crystal  space group  measured  functional  cell volume per atom [Å³ per atom]
GaAu₂Ca  Pnma  -  r2SCAN  20.3
Pd₃₂Fe₃₁Mo  I4/mmm  -  r2SCAN  13.8
InCoLa₄  F-43m  -  r²SCAN+rVV10  28.7
HfNa₂TeO₆  R-3  -  HSE06  11.9
GaSr₂N  Pnma  -  HSE06  24.5
Ba₂CN₂I₂  C2/m  -  HSE06  30.5
NaMnCrF6  P321  volume 12.98 Å³/atom (diffraction)  r²SCAN+U  12.9
BiY₃S₆  P2₁/m  -  r2SCAN  24.0
Ge₂Sb₂Se₅  P2₁/m  -  r²SCAN+rVV10  25.3
Co₂₀Ti₃B₆  Fm-3m  -  r2SCAN  9.9
Bi₃Te₄  P-3m1  -  rev-vdW-DF2  34.9
InZn₂PN₄  Pmn2₁  -  HSE06  11.5
HgErRbTe₃  Cmcm  -  HSE06+D3  32.4
NdOSe  Cmce  -  r²SCAN+D4  19.8
In7Ga24VN32  P-43m  -  r²SCANh  12.2
YInO3  Pnma  YInO3 (P63cm): volume 13.86 Å³/atom (diffraction)  r²SCAN+rVV10  12.8